Simulation summary

DFT (r2SCAN) gives chalcopyrite Ga0.5Al0.5N a theoretical band gap of 3.43 eV.

r2SCAN+D4 gives rhombohedral Al7N2P5 [R3m, No. 160] (lattice fixed to that of Ga7N2P5) a theoretical band gap of 0.74 eV.

hybrid DFT (HSE06) gives orthorhombic Ba5P4 (barium phosphide) [Cmce, No. 64] (ε_biax = +3% in the (001) plane) a theoretical band gap of 1.59 eV.

hybrid DFT (HSE06) predicts that monoclinic CdN6 (cadmium nitride) [C2, No. 5] (at 10 GPa) has a theoretical band gap of 2.48 eV.

rVV10 gives rhombohedral GeBi2Te4 [R-3m, No. 166] (under uniaxial strain of +0.75% in the [1-100] direction) a theoretical band gap of 0.48 eV. In the lab, unstrained GeBi2Te4 (R-3m) shows a band gap of 0.23 eV.

MS1 predicts that In4N2PSb [P3m1] (on the lattice of In4N2PAs) has a theoretical band gap of 0.00 eV.

hybrid DFT (HSE06) gives wurtz-stannite CdCu2SiSe4 (under +2.25% shear between [100] and [001]) a theoretical band gap of 1.58 eV.

hybrid DFT (HSE06) gives cubic V2MoCr intermetallic [F-43m, No. 216] (ε_biax = +3% in the (001) plane) a theoretical band gap of 0.00 eV.

DFT (PBEsol) gives monoclinic MgLa2TiO6 (magnesium lanthanum titanium oxide) [C2/m, No. 12] (under uniaxial strain of -1.2% in the [001] direction) a theoretical band gap of 3.32 eV.

hybrid DFT (HSE06) gives orthorhombic La2Cu2Sn intermetallic [Cmmm, No. 65] a theoretical band gap of 0.00 eV.

DFT-LDA predicts that monoclinic Mo3TaCN [Cm, No. 8] has a theoretical band gap of 0.00 eV.

hybrid DFT (HSE06) gives tetragonal InPS4 [I-4, No. 82] (uniaxial [001] strain of +1.5%, laterally clamped) a theoretical band gap of 3.55 eV. In experiments on unstrained InPS4 (I-4), the band gap is 3.44 eV.

HSE12+SOC gives orthorhombic Nb2CSi [Pmm2, No. 25] (lattice fixed to that of W2CSi) a theoretical band gap of 0.00 eV.

hybrid DFT (HSE06) gives tetragonal Sc2ZrCu3 intermetallic [P4/mmm, No. 123] a theoretical band gap of 0.00 eV.

hybrid DFT (HSE06) gives rhombohedral CoNbO3 (cobalt niobium oxide) [R-3, No. 148] a theoretical band gap of 1.65 eV.

GW (G0W0 from r2SCAN) gives tetragonal NaLaHfO4 (sodium lanthanum hafnium oxide) [P4/nmm, No. 129] a theoretical band gap of 5.42 eV.

r2SCAN-L gives MgHgS2 [Pmn21] (on the lattice of MgHgSe2) a theoretical band gap of 1.38 eV.

WC predicts that Lu2AsBi [R-3m] (-1.2% biaxial strain in the (0001) plane) has a theoretical band gap of 0.00 eV.

DD-r2SCANH gives SeO2 [P42/mbc] a theoretical band gap of 6.19 eV.

r2SCAN+D3(BJ) gives tetragonal RbAgC2 (rubidium silver carbide) [P4/mmm, No. 123] a theoretical band gap of 2.77 eV.

hybrid DFT (HSE06) predicts that orthorhombic LuSbO4 [Cmmm, No. 65] (lattice fixed to that of ScSbO4) has a theoretical band gap of 3.74 eV.

HISS+SOC gives orthorhombic NbNi intermetallic [Cmcm, No. 63] a theoretical band gap of 0.00 eV.

HSEsol gives orthorhombic RuAl2 intermetallic [Fddd, No. 70] (ε_biax = +0.5% in the (100) plane) a theoretical band gap of 0.55 eV. In experiments on unstrained RuAl2 (Fddd), the band gap is 0.3 eV (polycrystal, 95% dense, Arrhenius fit of resistivity above 500 K).

DFT (PBEsol) predicts that cubic Sr2Pb intermetallic [Fm-3m, No. 225] has a theoretical band gap of 0.31 eV.

HISS predicts that Ba3NbSn2O9 [P-3m1] has a theoretical band gap of 0.00 eV.

HSE12 predicts that monoclinic ordered Cd0.5Hg0.5S [C2, No. 5] has a theoretical band gap of 1.95 eV.

RS-DDH predicts that monoclinic N2S3O2 [C2/c, No. 15] (at 2 GPa) has a theoretical band gap of 2.59 eV.

DFT (r2SCAN) predicts that GeSi6C [P3m1] (+0.5% biaxial strain in the (0001) plane) has a theoretical band gap of 0.00 eV.

r2SCAN+D3(BJ) gives 3R-MoS2 [R3m, No. 160] (under uniaxial strain of +3% in the [11-20] direction) a theoretical band gap of 0.78 eV.

hybrid DFT (HSE06) predicts that tetragonal TaSn intermetallic [I4/mmm, No. 139] has a theoretical band gap of 0.00 eV.

hybrid DFT (HSE06) predicts that tetragonal Zr2VAuN (zirconium vanadium gold nitride) [P4/mmm, No. 123] has a theoretical band gap of 0.00 eV.

hybrid DFT (HSE06) gives triclinic Ga2ZnSeSTe2 [P1, No. 1] a theoretical band gap of 2.15 eV.